First-principles data

1. trigonal Zr-Ta-V compound Zr3Ta5V16 in P3m1, trigonal: r²SCAN bulk elastic modulus 182 GPa
2. orthorhombic EuSiH2 in Pnma, orthorhombic: r²SCAN magnetic moment per atom 0.00 μB per atom
3. sarcopside-type nickel phosphate: r2SCAN+U atomic volume 10.7 Å³/atom; vs experimental value: volume 10.65 Å³/atom (diffraction)
4. trigonal Fe2PbSi2O8 in P-3, trigonal: r2SCAN+U atomic volume 14.8 Å³/atom
5. tetragonal HfGeS in P4/nmm, tetragonal: GGA-PBE shear modulus μ 80.3 GPa, Young's modulus 198 GPa
6. tetragonal Sr3Fe2RuO8 (strontium iron ruthenium oxide) in P4/mmm, tetragonal: r²SCAN heat of formation -2.23 eV atom⁻¹
7. cubic Li-Rh-Al compound LiRh2Al in Fm-3m, cubic: r²SCAN atomic volume 12.6 Å³/atom
8. monoclinic Zr2Te3I in P21/m, monoclinic: r2SCAN+rVV10 ρ 6.07 g cm⁻³, ΔE vs. competing phases 20 meV atom⁻¹, E_coh 4.54 eV atom⁻¹, N(EF) 0.47 per eV per atom
9. orthorhombic ferric arsenate in Cmcm, orthorhombic, element: Li: r2SCAN+U average Li intercalation voltage 3.25 V, specific capacity Q at full Li insertion 133 mAh/g
10. rhombohedral PBr3Cl14 in R3, rhombohedral: r2SCAN+D3 atomic volume 29.3 Å³/atom
11. RbNaMn2P2 in P4mm: r2SCAN+rVV10 heat of formation -0.66 eV atom⁻¹
12. cubic La-Ru compound La4Ru3 in I-43d, cubic, non-spin-polarized: GGA-PBE heat of formation -0.09 eV atom⁻¹
13. Rb2KUF6 in P21/c: r²SCAN heat of formation -3.33 eV atom⁻¹
14. RbLuO2 in R-3m: r2SCAN+rVV10 heat of formation -3.01 eV atom⁻¹
15. tetragonal CoTeO4 in P-421m, tetragonal: r2SCAN+rVV10 maximum local magnetic moment 2.56 Bohr magnetons, Js 0.00 T, spin polarization ratio at the Fermi energy (absolute value) 0.0 %, min(E_non-FM) − EFM -27.2 meV per magnetic atom
16. monoclinic tungsten dioxide: r2SCAN+U calculated bandgap 0.80 eV